First-principles data

Compound & Space group & Case & Theory & Remark & Result & experiment \\
\hline
vacancy-ordered double perovskite rubidium hexaiodopalladate(IV) & - & (111) face, 6.4 Å film & LAK & doubtful: it includes the strain energy of another functional's geometry & surface energy σ 0.10 J m⁻² & - \\
iridium & - & - & GGA-PBEsol & - & a-axis lattice constant 3.833 Å & a = 3.837 Å (fcc, synchrotron powder XRD) \\
rhombohedral CoSnF6 & R-3 & Cu_Co center, 1 in 4 & r2SCAN+rVV10 & doubtful: it includes the strain energy of another functional's geometry & ΔE_sub 1.66 eV & - \\
monoclinic SrIn2I4 & C2/m & (100) face, 12.2 Å film & r2SCAN meta-GGA & - & calculated smallest direct gap 2.889 eV & - \\
trigonal HgZn5S6 & P3m1 & Bi_S center (site 5 of 6), 1 in 24 & r2SCAN meta-GGA & - & calculated largest gap near EF 0.261 eV & - \\
trigonal Zr6CN2 & P-31m & (10-10) face, 14.7 Å film & GGA-PBEsol & - & average DOS within approximately ±0.2 eV of the Fermi level 0.956 states/eV per atom & - \\
triclinic CdIn2SeTe3 & P1 & neutral Te_Cd center, 35-atom cell, from the pure elements & GGA-PBEsol & - & formation enthalpy 2.02 eV & - \\
KMgSbCl6 & P312 & - & HSE06 hybrid DFT & - & C44 6.08 GPa; Poisson's ratio νH in the Hill approximation 0.323; longitudinal wave velocity of the polycrystalline aggregate 3.170 km/s; polycrystalline transverse sound velocity 1.621 km/s; elastic Debye temperature θD 173.2 K & - \\
trigonal tungsten monohydride & P-3m1 & Ta_W center, 1 in 18 & PET-OMat-S (machine-learned potential) & - & ΔE_sub -0.43 eV & - \\
Ca3Mg4 & P63/m & (0001) surface, 8.2 Å film & TM & doubtful: it includes the strain energy of another functional's geometry & surface energy σ 0.68 J m⁻² & - \\
tetragonal SrRuRhP2 & I-4m2 & K_Sr center, 1 in 5 & DFT-LDA & - & average DOS within approximately ±0.4 eV of the Fermi level 0.313 states/eV per atom & - \\
stannite CZGeS & - & Mo_Zn center, 1 in 5 & N12 & doubtful: the moment doesn't fit the electron count, so bands are partly filled on this k-mesh & net μ_spin per cell 1.275 μB; largest atomic spin magnetic moment 0.740 μB & - \\
tetragonal ZnV2O4 & - & K_V center, 1 in 8 & GGA-PBEsol & not the ground state & c 8.375 Å; mean dopant-site bond length (CN = 6) 2.381 Å; ΔV_atom/V_atom 3.500 % & - \\
monoclinic WMo3Se7Te & Pm & neutral V_Mo center (next to 6 Se), 24-atom cell, from the pure elements & GGA-PBEsol & doubtful: it includes the strain energy of another functional's geometry & formation enthalpy 4.90 eV & - \\
monoclinic Cs2ZnSbH & P2_1/m & - & GGA-PBEsol & doubtful & electron band mass 0.76 m_e & - \\
monoclinic Ge2BiSb3Te8 & Cm & - & HSE06 hybrid DFT & - & calculated largest gap near EF 0.416 eV; calculated HOMO-LUMO energy gap ΔEHL 0.416 eV & - \\
orthorhombic WRuCuNi & Pmmm & - & r2SCAN meta-GGA & - & K0 264 GPa & - \\
orthorhombic NbCrCo & Amm2 & neutral Nb_Co center (next to 4 Co, 2 Cr and 6 Nb), 36-atom cell & r2SCAN meta-GGA & - & mean outward relaxation of the nearest neighbours around the defect 0.077 Å; maximum atomic displacement in the host lattice 0.119 Å & - \\
monoclinic Ag9Cu3Sn4 & Pm & Pb_Sn center (site 4 of 4), 1 in 8 & HSE06 hybrid DFT & doubtful & average DOS within approximately ±0.4 eV of the Fermi level 0.248 states/eV per atom & - \\
CaCu4Zn4 & I4/m & (101) surface, 3.8 Å film & PET-MAD-S 1.6 (machine-learned potential) & - & surface energy σ 1.18 J m⁻² & - \\
Cd2HgS3 & Cm & neutral Cd vacancy (site 2 of 4), 36-atom cell, from the pure elements & MACE-MPA-0 (machine-learned potential) & - & formation enthalpy 2.69 eV & - \\
trigonal Mg2CdHf3N6 & P31m & - & SevenNet-l3i5 (machine-learned potential) & - & polycrystalline transverse sound velocity 2.567 km/s; elastic Debye temperature θD 365.4 K & - \\
orthorhombic Cd4ZnS4Te & Imm2 & (010) face, 8.3 Å film & r2SCAN+rVV10 & - & E_vac − E_VBM 5.35 eV & - \\
MnCo5Zn2 & I4/mmm & - & r2SCAN meta-GGA & - & formation enthalpy -0.03 eV atom⁻¹ & - \\